LDA gives ordered Al0.375Ga0.625N (space group Pmm2) a theoretical smallest direct gap of 2.226 eV.

PBEsol predicts that calcite-type MnCO3 has a theoretical smallest direct gap of 2.109 eV.

RPBE gives In4PAs3 (space group Pm) (remark: doubtful: the gap is so narrow that the bands may be crossed or inverted) a theoretical smallest direct gap of 0.048 eV.

In experiments on InN (P63mc) at ambient pressure, the band gap is 0.7 eV (approximate). PBE gives rock-salt InN (space group Fm-3m) (at 3 GPa) a theoretical smallest direct gap of 1.083 eV.

rVV10 gives rock-salt CsF (space group Fm-3m) a theoretical smallest direct gap of 5.484 eV.

rev-vdW-DF2 predicts that Hf1 S1 Se1 (space group P2/m) ((100) in-plane biaxial strain of +3%, no out-of-plane cell relaxation) has a theoretical smallest direct gap of 0.922 eV.

Measurements on Mg0.5Zn0.5O (alloy, P63mc) find a band gap of 4.5 eV (film). HSE06@PBE predicts that ordered Mg0.5Zn0.5O (space group R3m) has a theoretical smallest direct gap of 3.346 eV.

HSE06@PBE predicts that ordered Li0.25Cs0.75Br0.25I0.25Cl0.5 (space group P4/mmm) has a theoretical smallest direct gap of 4.441 eV.